Calculated properties

crystal & symmetry & system & functional & theoretical band-gap energy [eV] & expt. \\
\hline
monoclinic Pt$_2$Al$_3$ & C2/m & - & GGA-PBEsol & 0.0 & - \\
LaCu2Au & Cmcm & - & HSE & 0.0 & - \\
tetragonal RuRh$_4$ (0 0 1) & I4/m & film 3.8 angstroms in thickness & rVV10 & 0.0 & - \\
monoclinic PtPd$_3$Ag$_2$ (0 0 1) & P2$_1$/m & film 8.4 angstroms in thickness & r2SCAN+SOC & 0.0 & - \\
tetragonal CaCu$_4$P$_2$ (0 0 1) & P4$_2$/mnm & film 9.4 angstroms in thickness & HSE & 0.0 & - \\
monoclinic Y$_3$Ag$_2$Ga & C2/m & - & HISS & 0.0 & - \\
triclinic Cu$_2$ZnSiTe$_4$ & P1 & - & HSE & 1.0 & Cu2ZnSiTe4 (stannite, I-42m): band gap = 1.47 eV (300 K, direct) \\
monoclinic fergusonite LuNbO$_4$ & - & - & r2SCAN+D3(BJ) & 4.2 & - \\
orthorhombic Sc$_6$PtCu$_5$ (0 1 0) & Cmmm & film 6.8 angstroms in thickness & HSE & 0.0 & - \\
VCo2Ga3 & P4/mmm & - & HSE & 0.0 & - \\
PbSnTe2 & R-3m & (11-20) surface, 11.2 Å film & HSE & 0.3 & - \\
GdB$_2$ & - & (11$\bar{2}$0) surface slab, ca. 8 Å thick, outermost gadolinium exchanged for hafnium & HSE & 0.0 & - \\
TiTa2Ru4Al & - & (110) film, about 9 Å thick, with Ag for the outermost Al & HSE & 0.0 & - \\
orthorhombic AuInSe$_2$ & Fmm2 & - & LAK & 2.2 & - \\
tetragonal ordered In$_{0.8}$Ga$_{0.2}$As (1 0 0) & I$\bar{4}$ & film 19.0 angstroms in thickness & HSE & 1.2 & In0.8Ga0.2As (alloy, zinc blende, F-43m): band gap = 0.52 eV (film, 300 K, photoluminescence) \\
Ir3Rh3Al2 & Pmmm & - & r²SCAN & 0.0 & - \\
hexagonal LaIrSn & P$\bar{6}$2m & - & SG4 & 0.0 & - \\
tetragonal Cs$_2$PbCl$_2$Br$_2$ (1 0 0) & I4/mmm & film 8.4 angstroms in thickness & HISS & 3.9 & - \\
triclinic In$_3$Bi$_3$Se$_3$S$_5$ & P1 & - & LDA & 0.0 & - \\
rhombohedral Sc$_2$Te$_3$ (0001) & R$\bar{3}$c & film 13.2 angstroms in thickness & HSE & 1.1 & - \\
tetragonal SrPd$_2$Si$_2$ (1 0 0) & I4/mmm & film 8.5 angstroms in thickness & AM05 & 0.0 & - \\
CsRbH2Cl4 & I422 & - & HSE & 6.6 & - \\
monoclinic Sc$_3$Te$_2$S$_2$ (1 1 0) & C2/m & film 10.7 angstroms in thickness & HSE & 0.0 & - \\
HgZnTe2 & I-42d & (110) surface, 13.4 Å film & GGA-PBEsol & 0.9 & - \\